Simulation summary

B20 RuSi
functional: HSE06@PBE
calculated energy gap: 0.46 eV
measured: band gap = 0.26 eV (electrical transport)

β-Ge3N4 (P63/m)
functional: WC
electron effective mass: 0.23 m₀

NbO5Ta (#11), at 16 gigapascals
functional: DFT-PBEsol
lattice parameter a: 3.820 Å
cell length b: 3.742 Å
unit-cell parameter c: 12.63 Å
crystal density: 6.510 g/cm³
mean NN distance: 1.857 Å
shortest bond length from Nb to its first coordination sphere: 1.785 Å

BrNNaTi (#160), (11-20) in-plane biaxial strain of +2%
functional: DFT-PBEsol
average volume per atom: 16.3 Å^3/atom

rock-salt CHf
functional: DFT-PBE
crystal density: 12.61 g/cm³
mean NN distance: 2.324 Å
lattice parameter a: 4.647 Å
mean Hf-site bond distance (CN = 6): 2.324 Å
measured: density = 12.5 g/cm³, a = 4.641 Å

Bi5SbSe3Te3 (P3m1)
functional: DFT (LDA)
remark: doubtful: so small a gap may close between the k-points
calculated energy gap: 0.04 eV

CdO2Sr (#123)
functional: DFT-PBEsol
crystal density: 6.181 g/cm³
mean NN distance: 2.305 Å
lattice parameter a: 4.326 Å
unit-cell parameter c: 3.331 Å
mean Cd-site bond distance (CN = 4): 2.163 Å

YAlBN3 (P3m1)
functional: DFT-PBE
average volume per atom: 11.4 Å^3/atom

AlSb2Tl (#115), under +1.5% shear between [100] and [001]
functional: DFT-PBEsol
total energy per atom referenced to zero strain: 0.600 meV atom⁻¹
tangential stress: 0.392 GPa

MoS6W2, isolated sheet, both in-plane lattice constants changed by -0.5%
functional: DFT-PBEsol
electron affinity χ: 3.89 eV

BeS2 (#66)
functional: PBE+D3
electron effective mass: 0.28 m₀

CuH12N2O6Sn (#2), ε_biax = +3% in the (100) plane, all other strains zero
functional: r2SCAN+D3(BJ)
remark: doubtful
directional harmonic mean hole mass ⟨1/mh*⟩⁻¹: 3.248 m₀